First-principles data

According to r2SCAN+U, BaYCo4O7 (Cmc21) has an atomic volume of 14 A^3/atom. Measurements on BaYCo4O7 (P63mc) find a volume of 13.54 Å³/atom (diffraction).